Calculated properties

## EuRhAl₄Si₂ in P4/mmm
PBEsol results
cell length a: 4.143 Å
lattice constant c: 8.200 Å
measured: a = 4.176, c = 8.289 Å (295 K, diffraction)

## TaW3N4 in C2
TM results
remark: doubtful: it includes the strain energy of another functional's geometry
E_f: -0.4 eV/atom

## CaPtAl in P4/nmm
HSE06 results
density of states within about 0.4 eV of the Fermi energy: 0.373 states/eV per atom

## Zr₄P₃S in R3̄m, niobium incorporated on the zirconium sublattice (next to 6 P), sublattice concentration 1/16
r²SCAN+SOC results
remark: doubtful: the cells may differ in a second way, such as a distortion that only some of them made, so their differences needn't come from the stated change
density of states within about 0.4 eV of the Fermi energy: 0.414 states/eV per atom

## InGa₃Al₃N₇ in R3m, neutral gallium-on-aluminum antisite (site 3 of 3), 42-atom supercell
HSE06 results
calculated widest gap in the density of states around EF: 2.268 eV
calculated energy of the lowest unoccupied state relative to the highest occupied state: 2.268 eV

## ScTiRh in P4/nmm, iridium incorporated on the rhodium sublattice, sublattice concentration 1/8
PBEsol results
density of states within about 0.4 eV of the Fermi energy: 0.995 states/eV per atom

## UGeO4 in I41/a, neutral Ge-on-U antisite, 24-atom cell
r2SCAN results
net spin magnetisation per cell: 4 μ_B
max. atomic spin moment ms: 1.658 μ_B

## Ti₃PtO in I4/mcm, zirconium incorporated on the titanium sublattice (15-fold site), Zr doping level: 4.17%
r2SCAN results
density of states within about 0.4 eV of the Fermi energy: 0.900 states/eV per atom

## VIr3 in Pm-3m, Fe substituting for Ir, 8.33% Fe
r2SCAN results
density of states within about 0.4 eV of the Fermi energy: 0.630 states/eV per atom
spin polarisation of the electronic states near the Fermi level: -20.07 %
net spin magnetisation per cell: 1.578 μ_B
max. atomic spin moment ms: 2.695 μ_B

## NaTlO₂ in I4₁/amd
PBEsol results
E_f: -1.1 eV/atom

## A15 Mo3Sn in Pm-3n
HSE06 results
density of states within about 0.4 eV of the Fermi energy: 0.455 states/eV per atom

## Y2ZnGe in C2/m
r²SCAN+D3(BJ) results
density of states within about 0.4 eV of the Fermi energy: 0.477 states/eV per atom

## Ca2RuPt3Si4 in P-4m2, neutral Pt vacancy (4-fold site), 40-atom cell, from the pure elements
r²SCAN+SOC results
formation energy: 3.5 eV

## Mg₄FeCu₁₅In₄ in R3m
HSE06 results
density of states within about 0.4 eV of the Fermi energy: 0.340 states/eV per atom
spin polarisation of the electronic states near the Fermi level: -1.59 %
max. atomic spin moment ms: 3.059 μ_B

## Hf₆N₅ in C2/m
optB86b-vdW results
density of states within about 0.4 eV of the Fermi energy: 0.352 states/eV per atom

## CsLiCu₂Br₄ in I222, neutral cesium self-interstitial, 32-atom cell, μi = μi(pure element)
r²SCAN+rVV10 results
formation energy: -0.1 eV